{"formula": "MnAuIn", "sg": "F-43m", "xc": "r2SCAN meta-GGA", "mean atomic volume [Å³/atom]": 21}
{"formula": "La2YI3", "sg": "P6322", "xc": "r²SCAN+rVV10", "mean atomic volume [Å³/atom]": 32}
{"formula": "NaBaAs", "sg": "P63/mmc", "xc": "r²SCAN+rVV10", "mean atomic volume [Å³/atom]": 30}
{"formula": "CaSi3", "sg": "I4/mmm", "xc": "r2SCAN meta-GGA", "mean atomic volume [Å³/atom]": 18}
{"formula": "Sr2VReO6", "sg": "I4/mmm", "xc": "r2SCAN meta-GGA", "mean atomic volume [Å³/atom]": 12}
{"formula": "K2PtSb2", "sg": "Cmcm", "xc": "DFT (PBE)", "mean atomic volume [Å³/atom]": 34}
{"formula": "ScPt2Zn", "sg": "Fm-3m", "xc": "DFT (PBE)", "mean atomic volume [Å³/atom]": 16}
{"formula": "EuCuTeF", "sg": "P4/nmm", "xc": "r2SCAN meta-GGA", "mean atomic volume [Å³/atom]": 20}
{"formula": "CaMgCo2Ni2", "sg": "Imm2", "xc": "r2SCAN meta-GGA", "mean atomic volume [Å³/atom]": 14}
{"formula": "Li8GaGe", "sg": "R-3m", "xc": "r2SCAN meta-GGA", "mean atomic volume [Å³/atom]": 16}
{"formula": "Y3BiO4Br4", "sg": "P4mm", "xc": "r2SCAN meta-GGA", "mean atomic volume [Å³/atom]": 21}
{"formula": "BiCdSe2Cl", "sg": "Pnma", "xc": "r²SCAN+D3", "mean atomic volume [Å³/atom]": 26}
{"formula": "Ni-diopside (CaNiSi2O6)", "measured": "volume 10.89 Å³/atom (diffraction)", "xc": "r2SCAN meta-GGA", "mean atomic volume [Å³/atom]": 11}
{"formula": "RbAgF3", "sg": "I4/mcm", "measured": "volume 16.94 Å³/atom (diffraction)", "xc": "r2SCAN meta-GGA", "mean atomic volume [Å³/atom]": 17}
{"formula": "Y2ZnGe2", "sg": "P4/mbm", "xc": "DFT (PBEsol)", "mean atomic volume [Å³/atom]": 20}
{"formula": "NaBF4 (sodium tetrafluoroborate)", "sg": "P-4", "measured": "NaBF4 (Cmcm): volume 12.11 Å³/atom (diffraction)", "xc": "r2SCAN meta-GGA", "mean atomic volume [Å³/atom]": 12}
{"formula": "KAlSe2", "sg": "I4/mcm", "xc": "r²SCAN+rVV10", "mean atomic volume [Å³/atom]": 26}
{"formula": "alpha-copper(II) iodate", "xc": "r²SCAN+rVV10", "mean atomic volume [Å³/atom]": 14}
{"formula": "TlAuS2", "sg": "P4/mbm", "xc": "DFT (PBEsol)", "mean atomic volume [Å³/atom]": 24}
{"formula": "Mg3Ni5Ga2H3", "sg": "Amm2", "xc": "r2SCAN meta-GGA", "mean atomic volume [Å³/atom]": 11}
{"formula": "TlFeCl4", "sg": "I41/a", "xc": "DFT (PBE)", "mean atomic volume [Å³/atom]": 32}
{"formula": "FeI3 (iron(III) iodide)", "sg": "R-3c", "xc": "r²SCAN+U", "mean atomic volume [Å³/atom]": 34}
{"formula": "Ga7Sb5Te3", "sg": "R3m", "xc": "r2SCAN meta-GGA", "mean atomic volume [Å³/atom]": 30}
{"formula": "CsZnBrCl3", "sg": "P1", "xc": "r2SCAN meta-GGA", "mean atomic volume [Å³/atom]": 36}
{"formula": "MoTcFeB2", "sg": "Cmmm", "xc": "DFT (PBE)", "mean atomic volume [Å³/atom]": 10}
{"formula": "LiInP2Se6", "sg": "C2", "xc": "vdW-DF-cx", "mean atomic volume [Å³/atom]": 24}
{"formula": "alpha-MnAs", "sg": "P63/mmc", "measured": "MnAs (Pnma): volume 16.73 Å³/atom (diffraction)", "xc": "r2SCAN meta-GGA", "mean atomic volume [Å³/atom]": 17}
{"formula": "Co4SiP3", "sg": "Pm", "xc": "r2SCAN meta-GGA", "mean atomic volume [Å³/atom]": 11}
{"formula": "H3PO2", "sg": "P21212", "xc": "DFT (PBE)", "mean atomic volume [Å³/atom]": 12}
{"formula": "CoSi2", "sg": "I41/acd", "measured": "CoSi2 (Fm-3m): volume 12.87 Å³/atom (diffraction)", "xc": "r2SCAN meta-GGA", "mean atomic volume [Å³/atom]": 12}
{"formula": "Mn5O6", "sg": "C2", "xc": "r²SCAN+U", "mean atomic volume [Å³/atom]": 11}
{"formula": "InGaI2", "sg": "Pmma", "xc": "r2SCAN meta-GGA", "mean atomic volume [Å³/atom]": 36}